Calculated properties

PBE+U run on B2Eu3Se6 (C2/c) finished: average volume per atom = 27 Å3/atom
LDA run on ordered Zr0.5Ti0.5Te2, 2D slab, biaxially strained in plane by -1.2% finished: workfunction = 5.1 eV
r²SCAN+D3(BJ) run on O2SnZn (Pm), P = 16 GPa finished: average volume per atom = 12 Å3/atom
PBEsol run on NbO5Ta (P2/m) finished: a = 3.838 angstrom, lattice constant b = 3.852 angstrom, c-axis lattice parameter = 13.02 angstrom, mass density = 6.106 g/cm³, mean nearest-neighbor separation = 1.925 angstrom, β (conventional cell) = 90.67 °
PBE run on Ba2O6SnTi (Fm-3m) finished: a = 8.198 angstrom, mass density = 6.478 g/cm³, mean nearest-neighbor separation = 2.187 angstrom, min. Ti–1NN distance = 1.996 angstrom, longest Ti–X distance (X = first-shell neighbor) = 1.996 angstrom
PBE run on N2ScY (P4/mmm), -1.5% strain applied along the [100] axis finished: minimum optical phonon frequency ω_min at the Γ point (imaginary modes negative) = -182.8 1/cm
MEAM (force field) run on rock-salt TiN (Fm-3m), -1.5% biaxial strain in the (001) plane finished: ΔE vs. the undeformed cell = 9.812 meV atom⁻¹, average in-plane stress (tensile positive) = -11.29 GPa
PBE run on B2 HgMn (remark: not the ground state) finished: average volume per atom = 18 Å3/atom; vs experiment: volume 18.38 Å³/atom (diffraction)
PBE run on manganese aluminum boride MAB phase (Cmmm), +0.5% strain applied along the [100] axis finished: D(E) averaged from about 0.2 eV below to about 0.2 eV above EF = 0.509 states/eV per atom, near-EF spin polarization = 29.10 %, maximum atom-resolved spin moment = 0.405 μB, ΔE vs. the undeformed cell = 0.219 meV atom⁻¹, uniaxial stress σ (positive in tension) = 1.758 GPa; vs experiment: unstrained Mn2AlB2 (Cmmm): ordered moment 0.71 μB (for Mn, 1.6 K, neutron powder diffraction)
PBE run on HfMoSi4Zr2 (Pmmm), P = 10 GPa finished: D(E) averaged from about 0.2 eV below to about 0.2 eV above EF = 0.531 states/eV per atom
r2SCAN run on ordered Sn0.4375Ge0.125Si0.4375 (P3m1) finished: D(E) averaged from about 0.4 eV below to about 0.4 eV above EF = 0.137 states/eV per atom
MACE-MPA-0+D3(BJ) (machine-learned potential) run on GaAlSeS (P3m1) finished: average volume per atom = 23 Å3/atom
PET-OMat-S+D3(BJ) (machine-learned potential) run on wurtzite indium arsenide (P6_3mc) finished: B0 = 53 GPa; vs experiment: InAs (cubic, F-43m): bulk modulus 58 GPa
r2SCAN run on MoN2Ta (P6_3/mmc) finished: average volume per atom = 10 Å3/atom
rVV10 run on Pt2ReS8Sn (Cm) finished: D(E) averaged from about 0.4 eV below to about 0.4 eV above EF = 0.336 states/eV per atom, near-EF spin polarization = 11.34 %, maximum atom-resolved spin moment = 0.400 μB
PBE run on hexagonal Co2Ge (P63/mmc) finished: average volume per atom = 12 Å3/atom
PBE run on BiGaMn6 (P-6m2), +1.6% strain applied along the [0001] axis finished: average volume per atom = 14 Å3/atom
PBE run on K2TaNbO6 (P4/mmm), +2.4% uniaxial strain along [001] finished: ΔE vs. the undeformed cell = 8.024 meV atom⁻¹, uniaxial stress σ (positive in tension) = 7.918 GPa
r2SCAN run on MoN2Nb (P-3m1), -1.5% strain applied along the [0001] axis finished: average strain perpendicular to the loading direction = 0.403 %
PET-OMAD-S (machine-learned potential) run on CHf4N5Ta2 (P-3m1) (remark: without LO-TO splitting) finished: ω_max(Γ) = 682 1/cm
HSE06@PBE run on ordered Sn0.75Si0.25C (P-43m), (001)-plane biaxial strain: -1.6% finished: calculated bandgap = 2.3 eV
PBE+D3(BJ) run on AlGaS3 (Cm) (remark: doubtful: it includes the strain energy of another functional's geometry) finished: E_form = -1.0 eV atom⁻¹
LDA run on La2NiZnO6 (R-3), +3% uniaxial strain along [0001] finished: ΔE vs. the undeformed cell = 6.722 meV atom⁻¹, uniaxial stress σ (positive in tension) = 6.349 GPa
PBEsol run on MgVCrO4 (Imma) finished: average volume per atom = 10 Å3/atom